Computed values

HfSiC2 (space group R3m, rhombohedral), +1% biaxial strain in the (0001) plane, other dimensions held by HSE06@PBE → computed minimum direct band gap 2.148 eV
1T-TiLiS2, +1.6% biaxial strain in the (11-20) plane by DFT (LDA) → electronic DOS in a window of about ±0.2 eV centered on the Fermi energy 0.484 states/eV per atom, average electron speed at the Fermi level 3.927 10⁵ m/s, energy difference ΔE with respect to the unstrained lattice 3.726 meV atom⁻¹, half-trace of the in-plane stress tensor (compression negative) 2.548 GPa
diamond (C), +0.8% biaxial strain in the (001) plane by GLLB-SC → computed minimum direct band gap 6.722 eV [observed: unstrained C (diamond, Fd-3m): smallest direct gap = 7.3 eV (Γ25'v to Γ15c)]
Al3PAs2 (space group P3m1, trigonal) by DFT-PBE → heat of formation -0.53 eV/atom
ordered Mg0.5Zn0.5O (space group R-3m, rhombohedral) by SevenNet-0 (machine-learned potential) → V/N 9.9 Å³ per atom
calcium magnesium oxide (Ca3MgO4) (space group Pm-3m, cubic) by DFT-PBEsol → V/N 12.7 Å³ per atom
B3P2N (space group Imm2) by DFT-PBEsol → electron effective mass m* 0.39 m₀
titanium tungsten aluminum carbide (TiW3Al2C2) (space group P3m1, trigonal) by SevenNet-l3i5 (machine-learned potential) → V/N 13.5 Å³ per atom
lithium zirconium nitride (Li2ZrN2) (space group P-3m1, trigonal) by DFT-PBE → reciprocal of the direction-averaged inverse hole effective mass 0.502 m₀
L12 ZrAl3 (space group Pm-3m) by DFT-PBEsol (remark: without LO-TO splitting) → maximum zone-center phonon frequency (no LO-TO splitting) 329 cm⁻¹
lithium hydride (LiH) (space group Fm-3m, cubic), at 10 GPa by GW (G0W0@LDA) → computed minimum direct band gap 4.396 eV
CuAu-ordered GaAlAs2 (space group P-4m2) by HSE06@PBE → computed bandgap 1.78 eV
Ni2Lu Laves phase (space group Fd-3m, cubic) by DFT (r2SCAN) → room-temperature resistivity 23.1 μΩ cm
W2CSi (space group Pmm2, orthorhombic) by DFT-PBEsol → V/N 12.9 Å³ per atom
ordered LiI0.5Cl0.5 (space group P4/mmm, tetragonal) by rev-vdW-DF2 (remark: doubtful: it includes the strain energy of another functional's geometry) → mixing energy relative to LiCl and LiI in the Fm-3m structure 84.82 meV atom⁻¹
AlInPSb (space group P3m1, trigonal) by PET-OMAD-S (machine-learned potential) → lowest Γ-point phonon frequency excluding acoustic modes (imaginary reported as negative) 41.10 cm⁻¹
3C-AlN by DFT-PBE → V/N 10.7 Å³ per atom [observed: AlN (P63mc): volume = 10.43 Å³/atom (diffraction)]
AlBN2 (space group P3m1), -2.25% uniaxial strain along [1-100], other dimensions held by DFT (r2SCAN) → reciprocal of the direction-averaged inverse hole effective mass 0.832 m₀
TiSiC2 (space group P3m1, trigonal), -1% uniaxial strain along [0001] by DFT-PBEsol (remark: without LO-TO splitting) → maximum zone-center phonon frequency (no LO-TO splitting) 721 cm⁻¹
titanium molybdenum nitride (TiMoN) (space group I4_1md, tetragonal) by DFT (r2SCAN) (remark: without LO-TO splitting) → maximum zone-center phonon frequency (no LO-TO splitting) 614 cm⁻¹
rock-salt CaSe (space group Fm-3m, cubic), +2% uniaxial strain along [001] by hybrid DFT (HSE06) → computed bandgap 2.98 eV [observed: unstrained CaSe (Fm-3m): band gap = 3.85 eV]
potassium telluride (K2Te) (space group Fm-3m, cubic), +2% biaxial strain in the (001) plane by DFT-PBE → V/N 47.8 Å³ per atom [observed: unstrained K2Te (Fm-3m): volume = 45.15 Å³/atom (diffraction)]
titanium antimonide (TiSb2) (space group I4/mcm, tetragonal), +1.5% biaxial strain in the (001) plane by DFT-PBEsol (remark: doubtful) → electronic DOS in a window of about ±0.2 eV centered on the Fermi energy 0.292 states/eV per atom
lutetium titanium nitride (LuTiN2) (space group P4/mmm, tetragonal) by DFT-PBEsol → electronic DOS in a window of about ±0.4 eV centered on the Fermi energy 0.305 states/eV per atom, shear modulus (VRH average) 175.1 GPa, E_VRH 418.6 GPa, frequency of the highest optical mode at Γ in the computed cell 615.5 cm⁻¹, mixing energy relative to LuN and TiN in the Fm-3m structure 159.8 meV atom⁻¹, isotropic Poisson ratio (VRH) 0.196